First-principles data

compound, symmetry, system, method, remark, result, lab value
IrTaSi, F-43m, -0.75% biaxial strain in the (001) plane, TPSS, -, volume 17.2 Å³ per atom, unstrained IrTaSi (Pnma): volume 14.64 Å³/atom (diffraction)
CuNb3O8, C2/c, -, HISS, -, volume 11.6 Å³ per atom, CuNb3O8 (P21/c): volume 11.67 Å³/atom (diffraction)
SbAsBi6, R3m, -, PET-OMAD-S (machine-learned potential), -, volume 32.5 Å³ per atom, -
Pb4Cd2S3Se3, C2/m, -, HSE06, -, calculated smallest direct gap 1.348 eV, -
Rb4SeTe, R-3m, -, r²SCAN+D4, without LO-TO splitting, highest zone-center phonon frequency 106 cm⁻¹, -
InPdHf, P63/mmc, -, GGA-PBEsol, -, lowest optical phonon at the zone centre (negative if imaginary) 72.54 cm⁻¹; resistivity from phonons at 300 K (in the basal plane) 51.79 μΩ cm; resistivity from phonons at 300 K (along c) 13.05 μΩ cm; electron-phonon coupling constant λ 0.560; electrons' mean free path at 300 K 4.625 nm, -
In2CsClBr2, I4/mmm, -, r²SCAN, -, density 3.983 g/cm³; mean distance to the nearest neighbour 3.208 Å; lattice constant a 4.777 Å; lattice constant c 20.38 Å; mean distance from the Cs site to its 6 nearest neighbours 3.474 Å, -
Ti2Si, Immm, on the lattice of Ti2Ga, GGA-PBEsol, -, resistivity at 300 K 30.9 μΩ cm, -
InAuSc2, P4/mmm, at 2 GPa, HSE06, -, calculated band gap 0.00 eV, -
Os2N, P63/mmc, -, HSE06, -, calculated band gap 0.00 eV, -
Co3Fe3Ti2TaSi3, Imm2, -, PET-OMat-S (machine-learned potential), -, transverse speed of sound in a polycrystal 3.457 km/s; elastic Debye temperature 502.0 K, -
Ru2SrO6, P-31m, -0.8% biaxial strain in the (10-10) plane, GGA-PBEsol, -, volume 13.3 Å³ per atom, -